Compound; Symmetry; Functional; Calculated Eg [eV]; experimental value
Cs2Rb4Au2O; I4/mmm, No. 139; hybrid DFT (HSE06); 0.00; -
Ba3Si2B6O16; P-1, No. 2; hybrid DFT (HSE06); 7.37; -
BiNi2SbO6; R3, No. 146; hybrid DFT (HSE06); 3.61; -
C9H16ClCuNO8; P-1, No. 2; hybrid DFT (HSE06); 4.25; -
Li3In3RhO8; R-3m, No. 166; hybrid DFT (HSE06); 1.62; -
Ca2LaSbO6; R-3; hybrid DFT (HSE06); 5.64; -
Ba2CuSnS5; Cmc21, No. 36; r²SCAN+rVV10; 0.00; -
MgAu8In2; C2/m, No. 12; DFT (r2SCAN); 0.00; -
MgScHf2N4; Imma; DFT (r2SCAN); 0.00; -
YbMgH4; Cmc21; hybrid DFT (HSE06); 1.74; -
CoIrPd; I4mm, No. 107; hybrid DFT (HSE06); 0.00; -
La3Ir2Si2; Cmcm, No. 63; DFT (r2SCAN); 0.00; -
Y3Cu11; Immm, No. 71; DFT (r2SCAN); 0.00; -
CaLaON; R3m; hybrid DFT (HSE06); 2.90; -
BaSrCu2O4; P4/mmm; hybrid DFT (HSE06); 1.93; -
CsPbCo2Cl8; R-3, No. 148; hybrid DFT (HSE06); 0.13; -
CdGaSbTe; R3m, No. 160; hybrid DFT (HSE06); 0.69; -
Cs2CdF5; P4/mmm, No. 123; hybrid DFT (HSE06); 0.76; -
SrIrO3; C2/c, No. 15; DFT (r2SCAN); 0.00; SrIrO3 (Pnma): band gap 0 eV (a metal, no gap)
Sr2GdCu2GaO7; Ima2, No. 46; hybrid DFT (HSE06); 2.75; -
C12H15NO4; P-1, No. 2; hybrid DFT (HSE06); 2.35; -
HgAu2O4; I41/a, No. 88; hybrid DFT (HSE06); 2.12; -
NaLi3Ni4F12; Im-3; hybrid DFT (HSE06); 6.36; -
CuMg14NiO16; Pmmm, No. 47; hybrid DFT (HSE06); 2.72; -